the YHf$_{5}$N$_{6}$(010) surface [C2/m] (slab thickness = 14.5 Å) was studied in r2SCAN, where its E$_{vac}$ − E$_{F}$ equals 3.56 eV. A (001) slab of MnAl$_{2}$Ge (with a thickness of about 8 Å, orientation given in the ordered crystal's own axes) was studied in BEEF-vdW, where its E$_{vac}$ − E$_{F}$ equals 3.74 eV. The (101) surface of ScTi4Rh5 [P4/mmm] (11.7 Å film) was studied in LDA, where its E$_{vac}$ − E$_{F}$ equals 3.52 eV. the Pd$_{5}$Al$_{6}$(110) surface [C2/m] (slab thickness = 11.0 Å) was studied in r²SCAN+rVV10, where its E$_{vac}$ − E$_{F}$ equals 4.37 eV. the Ca$_{3}$Pd(010) surface [Pnma] (slab thickness = 9.6 Å) was studied in HSE06, where its E$_{vac}$ − E$_{F}$ equals 2.71 eV. the Ag$_{4}$CuZn$_{5}$(110) surface [P4/mmm] (slab thickness = 8.4 Å) was studied in PBEsol, where its E$_{vac}$ − E$_{F}$ equals 4.56 eV. the BaPd$_{2}$SnSb(100) surface [P4/nmm] (slab thickness = 4.7 Å) was studied in HISS, where its E$_{vac}$ − E$_{F}$ equals 3.77 eV. the Ba$_{2}$SrReO$_{6}$(010) surface [C2/m] (slab thickness = 6.0 Å) was studied in HSE06, where its E$_{vac}$ − E$_{F}$ equals 1.97 eV. A (11$\bar{2}$0) slab of KTl (slab thickness of about 11 Å) was studied in PBEsol, where its E$_{vac}$ − E$_{F}$ equals 2.56 eV. Within PBEsol, the (100) surface of LaTi2Rh2 [I4/mmm] (8.5 Å film) is found to have an E$_{vac}$ − E$_{F}$ of 3.70 eV. Within HSE06, a (010) film of FeCoSi (about 7 Å thick, with Rh for the outermost Co) (remark: doubtful) is found to have an E$_{vac}$ − E$_{F}$ of 4.92 eV. the Hf$_{3}$Si$_{2}$(100) surface [P4/mbm] (slab thickness = 17.4 Å) was studied in PBEsol, where its E$_{vac}$ − E$_{F}$ equals 3.90 eV. A (11$\bar{2}$0) slab of Mg$_{4}$PtPdGe$_{2}$ (≈9 Å thick, Mg → Zn substitution at the outermost Mg sites) was studied in r2SCAN, where its E$_{vac}$ − E$_{F}$ equals 4.65 eV. Within r2SCAN, the RuRh$_{3}$(0001) surface [P6$_{3}$/mmc] (slab thickness = 4.3 Å) is found to have an E$_{vac}$ − E$_{F}$ of 5.21 eV. the TaAu$_{2}$Cu(110) surface [P4mm] (slab thickness = 8.1 Å) was studied in MS-PBEl, where its E$_{vac}$ − E$_{F}$ equals 4.53 eV. the Ti$_{5}$In$_{4}$Ga(110) surface [P4/mmm] (slab thickness = 8.3 Å) was studied in r²SCAN+D3(BJ)-ATM, where its E$_{vac}$ − E$_{F}$ equals 4.16 eV. the W$_{2}$MoCo$_{3}$(110) surface [Pmm2] (slab thickness = 8.5 Å) was studied in PBEsol, where its E$_{vac}$ − E$_{F}$ equals 4.99 eV. the Y$_{2}$Hf$_{2}$Ir$_{3}$(10$\bar{1}$1) surface [R$\bar{3}$m] (slab thickness = 3.9 Å) was studied in PBEsol, where its E$_{vac}$ − E$_{F}$ equals 2.83 eV. Within r²SCAN+rVV10, the Fe$_{8}$Zn(100) surface [I4/mmm] (slab thickness = 8.4 Å) is found to have an E$_{vac}$ − E$_{F}$ of 3.92 eV. the TiRhP(10$\bar{1}$0) surface [P$\bar{6}$2m] (slab thickness = 10.8 Å) was studied in HSE06, where its E$_{vac}$ − E$_{F}$ equals 3.65 eV. Within PBEsol, the nickel bismuthide(100) surface [Cmcm] (slab thickness = 5.5 Å) is found to have an E$_{vac}$ − E$_{F}$ of 4.24 eV. Within r²SCAN+SOC, the TaW$_{2}$Mo$_{8}$(110) surface [C2/m] (slab thickness = 8.3 Å) is found to have an E$_{vac}$ − E$_{F}$ of 4.12 eV. the Zr$_{3}$IrNi$_{2}$Zn$_{3}$(10$\bar{1}$0) surface [P$\bar{6}$2m] (slab thickness = 6.1 Å) was studied in LDA, where its E$_{vac}$ − E$_{F}$ equals 3.48 eV. Within HSE06, the ScNbC$_{2}$(11$\bar{2}$0) surface [P6$_{3}$/mmc] (slab thickness = 4.8 Å) is found to have an E$_{vac}$ − E$_{F}$ of 3.43 eV. Within r2SCAN, the MgLa$_{2}$Y(110) surface [P4mm] (slab thickness = 7.8 Å) is found to have an E$_{vac}$ − E$_{F}$ of 3.03 eV. Within HSEsol, a (110) film of VPt3Zn2 (about 8 Å thick ({110} on the underlying tetragonal axes), with Pd for the outermost Pt) is found to have an E$_{vac}$ − E$_{F}$ of 4.54 eV. Within HSE06, the Pt$_{2}$Cu(10$\bar{1}$1) surface [R$\bar{3}$m] (slab thickness = 11.6 Å) is found to have an E$_{vac}$ − E$_{F}$ of 5.49 eV. Within PBEsol, the InGaAsSb(110) surface [P4mm] (slab thickness = 8.1 Å) is found to have an E$_{vac}$ − E$_{F}$ of 4.14 eV. the Sc$_{4}$Te$_{4}$Se(110) surface [C2/m] (slab thickness = 15.1 Å) was studied in HSE06, where its E$_{vac}$ − E$_{F}$ equals 3.63 eV. Within WC, a (10$\bar{1}$1) slab of aluminum (≈11 Å thick, Al → Cu substitution at the outermost Al sites) is found to have an E$_{vac}$ − E$_{F}$ of 4.19 eV. Within r2SCAN, the Hf$_{2}$Nb$_{3}$C$_{2}$N$_{3}$(100) surface [C2/m] (slab thickness = 13.8 Å) is found to have an E$_{vac}$ − E$_{F}$ of 4.61 eV. Measurements on WTe2 (Pmn21) find a work function of 4.9 eV ((001) face, laser ARPES). A two-dimensional crystal of monoclinic 1T'-tungsten telluride (3 monolayers) was studied in r²SCAN+D3(BJ), where its E$_{vac}$ − E$_{F}$ equals 4.61 eV.